DFT results

Crystal; Space group; System; Theory; Remark; Result; expt.
monoclinic CsRbAs2H2; Cm, No. 8; -; HSE06; -; calculated VBM–CBM gap 1.1 eV; -
rhombohedral Ca2Rh3Co; R-3m, No. 166; -; PET-OMat-S (machine-learned potential); -; "Hill shear modulus 44.10 GPa; Hill-averaged Young's modulus 116.3 GPa; second-order elastic constant C11 180.9 GPa; second-order elastic constant C12 72.33 GPa; second-order elastic constant C13 69.53 GPa; second-order elastic constant C33 175.8 GPa"; -
tetragonal CuGaSe2; P-4m2, No. 115; -; SevenNet-l3i5 (machine-learned potential); -; lowest zone-centre optic mode frequency (negative when imaginary) 66.63 cm-1; -
rhombohedral Zr3SeS5; R3, No. 146; ε_biax = -1% in the (0001) plane; HSE06+D3; -; lattice strain perpendicular to the (0001) planes 0.367 %; -
Pt3CuAl2; P3m1; +3.6% biaxial strain in the (0001) plane; r2SCAN; -; volume 15 Å³ per atom; -
monoclinic K2CdSiS4; C2, No. 5; -; HSE06; -; ΔHf -1.1 eV atom⁻¹; -
trigonal MgCd4ZnS6; P3m1, No. 156; -; HSE06; -; calculated lowest direct bandgap 2.506 eV; -
tetragonal Zr2Ga; I4/mcm, No. 140; -; optB86b-vdW; doubtful: it includes the strain energy of another functional's geometry; ΔHf -0.5 eV atom⁻¹; formation enthalpy = -160.2 kJ/mol (powder, high-temperature direct synthesis calorimetry)
orthorhombic La3Y3Zn3Mg2Al; Imm2, No. 44; -; TM; -; mean density of states in a window of roughly ±0.4 eV centred on EF 0.923 states/eV per atom; -
cubic CoSn2; Fm-3m, No. 225; ε_biax = +1% in the (001) plane; PBEsol; -; lowest zone-centre optic mode frequency (negative when imaginary) 137.9 cm-1; -
CdCu6Si; P-6m2; -; PET-MAD-S 1.6 (machine-learned potential); -; "second-order elastic constant C44 46.77 GPa; Poisson's ratio from the Hill-averaged bulk and shear moduli 0.334; longitudinal sound speed in the polycrystalline material 4.739 km s⁻¹; polycrystalline transverse sound velocity 2.366 km s⁻¹; Debye temperature from elastic wave velocities 339.6 K"; -
Cu2ZnSnSe3Te; Cm; -2.4% biaxial strain in the (001) plane; HSEsol+SOC; doubtful; calculated VBM–CBM gap 0.4 eV; -
Ba3Sr3O2S4; Cm; -; r2SCAN; -; "reciprocal of the direction-averaged inverse hole effective mass 0.764 m_e; highest phonon frequency at q = 0 for the cell used in the calculation 327.4 cm-1; alloy formation enthalpy from the P-3m1 parent compounds Ba3OS2 and Sr3OS2 20.38 meV per atom"; -
rhombohedral Sn3SeS5; R3, No. 146; -; rVV10; without LO-TO splitting; highest-frequency Γ mode without LO–TO splitting 304 cm-1; -
monoclinic Au3CuAg2; C2/m, No. 12; ε = +3% along [010], all other strain components zero; PET-MAD-S 1.6 (machine-learned potential); without LO-TO splitting; highest-frequency Γ mode without LO–TO splitting 154 cm-1; -
Pb2SnBr6; R-3m; -; rVV10; -; "reciprocal of the direction-averaged inverse hole effective mass 2.264 m_e; Hill shear modulus 7.57 GPa; Hill-averaged Young's modulus 20.00 GPa; second-order elastic constant C11 32.42 GPa; second-order elastic constant C12 13.77 GPa"; -